compound & symmetry & case & experimental value & theory & remark & result \\
\hline
cubic perovskite RbUO$_{3}$ & - & - & volume 16.15 Å³/atom (diffraction) & r²SCAN & - & mean atomic volume 16 Å^3/atom \\
CaNiGe2O6 & C2/c & - & - & r2SCAN+U & - & mean atomic volume 12 Å^3/atom \\
(11-21)-oriented Ca$_{3}$Au$_{2}$In$_{3}$ surface & P-62m & - & - & r²SCAN & on the In side of (11−21), C next to Ca, H to Ca and In & ΔE‡_diss(CH$_{4}$*, r²SCAN) 1.47 eV; r2SCAN activation energy for CH$_{4}$ dissociation from the gas phase 1.295 eV; final-state energy for CH$_{4}$ dissociation onto adjacent sites (r2SCAN) 0.96 eV; transition-state energy E$_{TS}$ for dissociative adsorption of CH$_{4}$ (r²SCAN) 1.29 eV \\
KTa2Nb2O6 & P4/mmm & (001) surface & - & r²SCAN & - & r2SCAN molecular adsorption energy of CH$_{4}$ -0.18 eV \\
Co2MnAl & Fm-3m & - & - & r²SCAN & - & crystal density 7.33 g cm⁻³; energy relative to the most stable decomposition products 7 meV/atom; cohesive energy per atom 4.41 eV per atom; N(E$_{F}$) 0.41 per eV per atom \\
Ga$_{3}$Rh(NO$_{2}$)$_{4}$(NO$_{3}$)$_{16}$ & P1 & - & - & r2SCAN+rVV10 & - & net spin moment 0.0 Bohr magnetons per atom \\
(11-21)-oriented ordered Mg$_{0.2}$Zn$_{0.8}$Se surface & P3m1 & - & - & r²SCAN & - & surface energy per unit area 0.5 J/m^2 \\
(11-1)-oriented Cs$_{2}$SnSe$_{3}$ surface & C2/m & - & - & HSE06, as a correction to r2SCAN+rVV10 & about 0.8 eV more on a face of like energy & IP (HSE06, most stable facet) 5.06 eV; HSE06 electron affinity 2.18 eV \\
Sr3SnCl8 & I4/mmm & (111) surface & - & r²SCAN & - & surface energy per unit area 0.2 J/m^2 \\
CaBi2O(BO3)2 & Pnma & - & - & HSE06 & - & calculated E$_{g}$ 4.5 eV \\
Y$_{4}$Ga$_{2}$O$_{9}$ & P2$_{1}$/c & start: r²SCAN & - & GW (G0W0@r2SCAN) & - & calculated E$_{g}$ 6.1 eV \\
Ba5Nb4O15 & P-3m1 & - & - & r²SCAN & - & ion-clamped dielectric constant (r²SCAN) 4.64 \\
Pt$_{5}$Te$_{4}$ & P2$_{1}$/c & - & - & r²SCAN & - & ΔH$_{f}$ -0.3 eV per atom \\
(010)-oriented ZrGeTe$_{4}$ surface & Cmc2$_{1}$ & - & - & r2SCAN+D4 & - & surface energy per unit area 0.1 J/m^2 \\
BiWO$_{2}$ & P2/c & - & - & r²SCAN & - & ΔH$_{f}$ -1.0 eV per atom \\
HfMn$_{6}$GaGe$_{5}$ & P-6m2 & - & - & r²SCAN & - & net spin moment 0.0 Bohr magnetons per atom \\
Ta$_{3}$W$_{4}$ & I4/mmm & - & - & RPBE & −1.61 eV on another face & *OH adsorption energy ΔE from RPBE -1.385 eV \\
BiMg4Ga7Sn4N16 & I-4 & - & - & r2SCANh & - & ΔH$_{f}$ -0.4 eV per atom \\
K$_{2}$PdC$_{2}$ & P-3m1 & - & smallest direct gap 2.55 eV (powder, diffuse reflectance), optical gap 2.55 eV (at the absorption edge's inflection point, at an unstated temperature, by diffuse reflectance, on a powder) & HSE06 & - & calculated minimum direct band gap 2.31 eV; calculated electronic band gap E$_{g}$ with SOC included 2.20 eV \\
ErBa2O3Br & P4/nmm & (001) slab & - & r²SCAN & - & surface energy per unit area 0.1 J/m^2 \\
Li$_{2}$HfO$_{3}$ & C2/c & - & - & r²SCAN & - & shear modulus G 69 GPa; Young's modulus E 173 GPa \\
(111)-oriented Zr$_{2}$AlGe surface & P2$_{1}$/m & - & - & r²SCAN & - & surface energy per unit area 1.7 J/m^2 \\
Ca$_{24}$CuMg$_{7}$O$_{32}$ & Fmmm & - & - & r2SCAN0 & the magnetic order is undecided & largest atom-resolved magnetic moment 0.80 Bohr magnetons; magnetization 0.01 T \\
K$_{3}$TaTe$_{4}$ & Pnma & - & - & HSE06 & - & calculated minimum direct band gap 2.07 eV \\
Li$_{2}$Te$_{2}$O$_{5}$ & P2$_{1}$/c & - & - & r2SCAN+D4 & - & ΔH$_{f}$ -1.6 eV per atom \\
LaYO$_{2}$(O$_{2}$) & Cm & - & - & r²SCAN & - & crystal density 5.71 g cm⁻³; energy relative to the most stable decomposition products 28 meV/atom; cohesive energy per atom 6.39 eV per atom \\
TbOBr & R-3m & - & - & r²SCAN & - & m$_{e}$* 0.89 mₑ \\
Hf2AlC MAX phase & P63/mmc & (0001) surface & - & RPBE & on the Hf side of (0001), next to Hf & RPBE activation energy for CO* dissociation 1.10 eV; DFT-RPBE energy of side-by-side CO dissociation products -4.05 eV; RPBE energy of the CO dissociation transition state relative to the gas-phase molecule and clean surface -1.354 eV \\
(100)-oriented MgCd$_{2}$Se$_{2}$S surface & Imm2 & - & - & r2SCAN+rVV10 & - & surface energy per unit area 0.5 J/m^2 \\
Sr7Hf(BO3)6 & R-3 & (11-20) surface & - & r²SCAN & about 1.2 eV more on a face of like energy & E$_{vac}$ − E$_{CBM}$ (semilocal DFT) -0.44 eV; semilocal ionization energy 4.43 eV \\
Sr$_{4}$CdO$_{5}$ & I4/m & - & - & r²SCAN & - & ΔH$_{f}$ -2.6 eV per atom \\
(10-14)-oriented ordered LiBr$_{0.2}$Cl$_{0.8}$ surface & R-3m & - & - & r²SCAN & - & surface energy per unit area 0.3 J/m^2 \\